First-principles data

WTe₂, Bi incorporated on the W sublattice (Bi_W) in a sheet, under -0.75% of biaxial strain in its plane, 25% Bi / WC / workfunction 4.30 eV
Zr₅GaSn₃ in P6₃/mcm / PBEsol / mean atomic volume 20.7 Å3/atom [experiment: volume 21.21 Å³/atom (diffraction)]
RbAlO2 in Pna21, (100) surface, 8.5 Å film / LDA / EA 0.98 eV
Hf₅ZrN₆ in P2/m, neutral missing Hf atom (v_Hf) (site 3 of 3), 24-atom cell / PBEsol / DOS near EF (about ±0.4 eV) 0.249 states/eV per atom
α-CdSO₄, In incorporated on the Cd sublattice (In_Cd), 1 in 4 / PBE / energy of substitution 0.83 eV
AlBNP in P3m1, (112̄0) surface, 9.5 Å film / MS2 / EA 3.24 eV
SnGe₆Pb in P3m1, In incorporated on the Ge sublattice (In_Ge) (site 4 of 6), 1 in 24 / PET-OMat-S (machine-learned potential) / energy of substitution 0.21 eV
cubic AlN in F4̄3m, (110) surface, 18.6 Å film / PBE / surface formation energy 2.22 J m⁻²
La₂O₂Se in P3̄m1, Eu incorporated on the La sublattice (Eu_La), 1 in 12 / r2SCAN (remark: doubtful: it includes the strain energy of another functional's geometry) / energy of substitution 1.62 eV
Ni3N in P6322, neutral N interstitial, 24-atom cell, Ni-rich / vdW-DF2 (remark: doubtful: it includes the strain energy of another functional's geometry) / formation energy 3.48 eV
ZnSiPAs in Cc / HSE06@PBE / computed bandgap energy 1.83 eV
W₂Se₃Te in Pmn2₁, 2D form, 1 layer / rev-vdW-DF2 / average nearest-neighbor distance 2.574 Å / geometric thickness (center to center of the outermost atoms) 3.582 Å / cell parameter a 3.358 Å / cell length b 5.803 Å
Li in Im3̄m / r2SCAN (remark: doubtful) / cell parameter a 3.451 Å [experiment: a = 3.509 Å (cI2, 298 K)]
Mo in Im-3m, Cr substituting for Mo, 1 in 32 / PBE (remark: doubtful) / energy of substitution 0.33 eV
Mg₅Se₂Te₃ in C2/m, (100) surface, 13.7 Å film / CHGNet 0.3.0 (machine-learned potential) / surface formation energy 0.15 J m⁻²
Si₂CGe in P3m1, (112̄0) surface, 5.2 Å film / PBEsol / surface formation energy 1.08 J m⁻²
B11 TiAg in P4/nmm, (100) surface, 8.6 Å film / LDA (remark: doubtful: it includes the strain energy of another functional's geometry) / surface formation energy 2.03 J m⁻²
Si2GeO6 in C2 / PBEsol / volumetric mass density 3.170 g/cm³ / average nearest-neighbor distance 1.639 Å / cell parameter a 8.665 Å / cell length b 4.932 Å / length of lattice vector c 5.511 Å / interaxial angle β in the conventional cell 90.65 degrees
Y₃Sc₃FeP₂ in Amm2 / r2SCAN / mean atomic volume 21.1 Å3/atom
H₂Al₂SO₃, neutral missing Al atom (v_Al) (4-fold site) in a sheet, 32-atom cell / HSE06@PBE / EA 5.81 eV
WMoC in P3m1 / WC (remark: doubtful: it includes the strain energy of another functional's geometry) / formation enthalpy -0.10 eV atom⁻¹
Hf₃Ge₂ in P4/mbm, (100) surface, 7.2 Å film / r2SCAN / DOS near EF (about ±0.2 eV) 1.015 states/eV per atom
CdO in Fm3̄m / PBEsol / bulk modulus K 146 GPa [experiment: bulk modulus 148 GPa (monteponite, 298 K, isothermal, K' fixed at 4)]
Sr₂CN₂Cl₂ in C2/m / PBEsol / cell parameter a 9.589 Å / cell length b 4.224 Å / length of lattice vector c 7.180 Å / volumetric mass density 3.301 g/cm³ / average nearest-neighbor distance 2.119 Å / interaxial angle β in the conventional cell 98.21 degrees [experiment: a = 9.623, b = 4.251, c = 7.25 Å (single crystal, single-crystal structure determination, on the paper's own axes)]